We ran revTPSS on Sn2GeSi [Pmm2] (-2.25% uniaxial strain along [100]) (remark: doubtful) and found that its density of states N(E) averaged over approximately EF ± 0.2 eV is 0.088 states/eV per atom.
We ran r²SCAN+D3(BJ) on WReS4 [P2_1/m, No. 11] (1 GPa) and found that its a-axis lattice constant is 5.668 Å, its unit-cell parameter b is 3.172 Å, its unit-cell parameter c is 12.04 Å, its density ρ is 7.705 g/cm³, its average nearest-neighbor distance is 2.381 Å and its shortest W–neighbor distance in the first coordination shell is 2.383 Å.
When ordered InSe0.5S0.5 [Pm, No. 6] (Pm ordering, 61% unlike pairs) is calculated with PBE+D3(BJ), the energy per atom referenced to the Pm-ordered phase with 50% unlike pairs is -1.302 meV/atom.
We ran rev-vdW-DF2 on moissanite-6H (SiC) and found that its longitudinal sound speed in the polycrystalline material is 12.08 km/s, its vt (polycrystal) is 7.669 km/s and its Debye temperature from elastic constants is 1149 K. In the lab, it shows a longitudinal speed of sound of 13260 m/s, or 13.26 km/s (6H, 300 K) and a Debye temperature of 1200 K (6H, 300 K). In the lab, SiC (phase not stated) shows a transverse speed of sound of 7.27 km/s.
We ran DFT-LDA on ordered Ge0.125Si0.875 [Pmm2, No. 25] and found that its K0 is 94 GPa.
When Co3Pd2Ni3 [Pm, No. 6] ((001) plane strained biaxially by +1%) is calculated with EAM (force field), the V/N is 12.3 A^3/atom.
When LuFe2O4 [C2/m, No. 12] ((001) plane strained biaxially by +2%) is calculated with PW91, the maximum local spin moment is 3.648 Bohr magnetons.
We ran Buckingham (force field) on TiO2(B) (+1.2% [010] uniaxial strain) and found that its V/N is 12.0 A^3/atom. When unstrained TiO2 (P42/mnm) is measured, the volume is 10.39 Å³/atom (300 K, diffraction).
When ordered CdS0.5Se0.5 [P-6m2, No. 187] ((0001) plane strained biaxially by +1.2%) is calculated with r²SCAN, the a-axis lattice constant is 3.980 Å, the unit-cell parameter c is 6.507 Å, the density ρ is 6.247 g/cm³, the average nearest-neighbor distance is 2.802 Å, the shortest Cd–neighbor distance in the first coordination shell is 2.788 Å and the d_max from Cd to its first coordination shell is 3.348 Å.
When TlAlPAs [R3m, No. 160] is calculated with PBEsol+D3(BJ), the lowest zone-center optical phonon frequency (negative if imaginary) is 45.86 cm⁻¹.
We ran PET-MAD-S 1.6 (machine-learned potential) on ordered CsCd0.5Hg0.5Cl3 [Fm-3m, No. 225] and found that its V/N is 29.7 A^3/atom.
When Mg3Pb3Zn2S8 [C2/m] is calculated with DFT-LDA, the hole eff. mass (directional harmonic avg.) is 0.359 m₀.
We ran PBE+D3(BJ) on MoVS3Te [P3m1, No. 156] and found that its a-axis lattice constant is 3.240 Å, its unit-cell parameter c is 12.05 Å, its density ρ is 5.620 g/cm³, its average nearest-neighbor distance is 2.431 Å, its shortest Te–neighbor distance in the first coordination shell is 2.708 Å and its d_max from Te to its first coordination shell is 2.708 Å.
We ran GGA-PBE on Fe5GeSi2 [Pbam, No. 55] and found that its V/N is 11.2 A^3/atom.
We ran GGA-PBE on Y2Sc2InN5 [R3m, No. 160] and found that its formation enthalpy is -1.35 eV atom⁻¹.
When Cr2Sb3Nb3O14 [R-3m] is calculated with r²SCAN, the total magnetic moment per atom is 0.27 μB/atom.
We ran PET-OMAD-S (machine-learned potential) on ordered W0.5Mo0.5 [Cmmm, No. 65] ((010) plane strained biaxially by +1.5%) and found that its lowest zone-center optical phonon frequency (negative if imaginary) is 139.2 cm⁻¹.
We ran MEAM (force field) on MnFeNi2 [Imm2, No. 44] ((001) plane strained biaxially by +0.5%) and found that its V/N is 11.6 A^3/atom.
We ran r²SCAN+D3(BJ)-ATM on La2Si2O7 [P2_1/m, No. 11] ((001) plane strained biaxially by +1.5%) and found that its effective mass of electrons is 0.89 m₀.
When Na6BiSbO8 [P2, No. 3] ((100) plane strained biaxially by -1.5%) is calculated with GGA-PBEsol, the a-axis lattice constant is 5.596 Å, the unit-cell parameter b is 6.557 Å, the unit-cell parameter c is 5.751 Å, the density ρ is 4.975 g/cm³, the average nearest-neighbor distance is 2.134 Å and the shortest O–neighbor distance in the first coordination shell is 1.959 Å.
We ran GGA-PBEsol on Pb2MgSSe2 [Immm, No. 71] ((010) plane strained biaxially by +2%) and found that its d_max from Se to its first coordination shell is 3.206 Å and its lattice strain perpendicular to the (010) planes is -0.516 %.
When ordered NiSi0.25Ge0.75 [Pm, No. 6] ((001) plane strained biaxially by +2%) is calculated with GGA-PBEsol, the V/N is 13.0 A^3/atom.
When ordered Sn0.75Si0.25C [Amm2, No. 38] (Ima2 ordered phase) is calculated with GGA-PBEsol (remark: doubtful: it includes the strain energy of another functional's geometry), the energy relative to the P-43m ordering is 33.23 meV/atom.
When ordered Ta0.25Nb0.75As0.25P0.75 [Pmm2, No. 25] is calculated with revTPSS (remark: doubtful), the density of states N(E) averaged over approximately EF ± 0.2 eV is 0.112 states/eV per atom.